At the r2SCAN+rVV10 level, C$_8$H$_{12}$O$_2$ [No. 4] shows a nearest neighbours (H–O) of 0.98 Å, a nearest neighbours (C–H) of 1.09 Å, a nearest neighbours (C–O) of 1.23 Å and a nearest neighbours (C–C) of 1.35 Å.
According to r2SCAN, Nb5Mo4Mn [P4/mmm] has a formation energy of -0.08 eV per atom.
According to r2SCAN, LaMgRh$_4$ [No. 216] has a shear modulus of 40.3 GPa, a Young's modulus of 111 GPa, a Poisson ratio of 0.38, a density of 9.06 g/cm³, a hydrostatic bulk modulus of 151 GPa and a universal anisotropy index of 0.47.
At the r2SCAN+rVV10 level, NdScSb [No. 139] (remark: 4f levels left out) shows a calculated band gap with spin-orbit coupling of 0.00 eV.
According to r2SCAN, GdIn [No. 123] has a volume of 26.9 Å³ per atom. When it is measured, the volume is 26.70 Å³/atom (diffraction).
At the r2SCAN level, Mg$_4$Sn$_3$ [No. 71] shows a mean Bader charge (Mg) of 1.41 e and a mean Bader charge (Sn) of -1.88 e.
At the r2SCAN+U+rVV10 level, RbPbMn$_2$I$_8$ [No. 147] shows a states at the Fermi level per eV per atom of its element (Pb 6s) of 0.22, a states at the Fermi level per eV per atom of its element (Pb 6p) of 0.022, a states at the Fermi level per eV per atom of its element (Mn 3d) of 0.14 and a states at the Fermi level per eV per atom of its element (I 5p) of 0.63.
At the r2SCAN level, YZn$_2$Sn$_2$ [No. 63] shows a states at Fermi level with spin-orbit coupling of 0.26 per eV per atom.
According to r2SCAN, BaCa$_2$Mg [No. 99] (remark: metallic, and in good metals electrons carry most of the heat) has a bulk over shear modulus of 2.01, a longitudinal sound speed of 3.38 km/s, a transverse sound speed of 1.85 km/s, a mean sound speed of 2.06 km/s, a Debye temperature of 176 K and a minimum lattice thermal conductivity of 0.32 W/(m K).
According to r2SCAN, AgZnGa$_5$ [No. 15] has a nearest neighbours (Ag–Ga) of 2.62 Å, a nearest neighbours (Ga–Ga) of 2.63 Å and a nearest neighbours (Zn–Ga) of 2.65 Å.
At the r2SCAN level, Sc$_3$ZrAs$_4$ [No. 65] (remark: metallic, and in good metals electrons carry most of the heat) shows a bulk over shear modulus of 1.49, a longitudinal sound speed of 5.96 km/s, a transverse sound speed of 3.54 km/s, a mean sound speed of 3.92 km/s, a Debye temperature of 428 K and a minimum lattice thermal conductivity of 0.97 W/(m K).
At the r2SCAN+rVV10 level, GeIrS3 [P21/m] shows an elastic constant (C11) of 158 GPa, an elastic constant (C12) of 43.5 GPa, an elastic constant (C13) of 15.9 GPa, an elastic constant (C22) of 174 GPa, an elastic constant (C23) of 19.5 GPa and an elastic constant (C33) of 50.5 GPa.
At the r2SCAN level, CoRh$_3$Ga$_2$ [No. 123] shows an absorption of a small sphere in water (400 to 700 nm) of 12 μm²/μm³ and an absorption of a small sphere in water (700 to 1350 nm) of 5.7 μm²/μm³.
According to r2SCAN, Co$_2$CuGe$_2$ [No. 51] has a formation energy of -0.06 eV per atom.
According to r2SCAN, ScHfNiRu [No. 216] has a permittivity at 633 nm (ε1) of 1.8 and a permittivity at 633 nm (ε2) of 13.
According to r2SCAN, TiIrAuZn [No. 99] has a resistivity times mean free path along worst axis of 16.6 ×10⁻¹⁶ Ω m².
According to r2SCAN, NbVMn2 [P4/mmm] has a colour CIELAB (L*) of 75, a colour CIELAB (a*) of 2, a colour CIELAB (b*) of -2 and a colour CIELAB (C*) of 3.
According to r2SCAN + spin-orbit coupling, C$_{18}$H$_{17}$NO$_3$S [No. 2] has a valence spin splitting of 0.00 meV, a valence spin splitting coefficient α of 0.00 eV Å, a conduction spin splitting of 0.00 meV and a conduction spin splitting coefficient α of 0.00 eV Å.
According to r2SCAN+U+rVV10, Rb$_3$Cd$_2$FeCl$_9$ [No. 12] has an electron effective mass of 0.32 electron masses.
At the r2SCAN level, CoSn [Pnma] shows an electrons per atom (filled shells, Co 3d) of 7.9, a band centre from the valence band top (filled shells, Co 3d) of -1.97 eV, an electrons per atom (filled shells, Sn 5s) of 1.5, a band centre from the valence band top (filled shells, Sn 5s) of -7.58 eV, an electrons per atom (filled shells, Sn 5p) of 2.8 and a band centre from the valence band top (filled shells, Sn 5p) of -3.36 eV.
According to r2SCAN, W$_2$Cr$_4$Al$_3$C$_3$ [No. 15] has a states at the Fermi level per eV per atom of its element (W 5d) of 0.56, a states at the Fermi level per eV per atom of its element (Cr 3d) of 0.96, a states at the Fermi level per eV per atom of its element (Al 3p) of 0.095 and a states at the Fermi level per eV per atom of its element (C 2p) of 0.094.
According to r2SCAN, AgAu$_{14}$Ga [No. 38] has an electrons per atom (filled shells, Ga 4p) of 2.5 and a band centre from the Fermi level (filled shells, Ga 4p) of -4.27 eV.
At the r2SCAN level, La$_2$Pt$_6$GaSi [No. 59] shows a volume of 19.9 Å³ per atom.
According to r2SCAN, CaLaIr$_2$Ga [No. 44] has a wavelength (dip in reflectance) of 450 nm and a reflectance (dip in reflectance) of 42 %.